Crystal	Space group	experiment	Functional	Formation enthalpy [eV per atom]
trigonal MgCu5S3Te3	P3m1, trigonal	-	MACE-MPA-0 (machine-learned potential)	-0.22
trigonal ZrMoSe2Te2	P-3m1, trigonal	-	rev-vdW-DF2	-0.56
Li5NBr2	Immm	-	HSE06 hybrid DFT	-1.09
NbNi3	P21/m	NbNi3 (Pmmn): formation enthalpy -130 kJ/mol (give or take 0.049, by calorimetry)	GGA-PBEsol	-0.33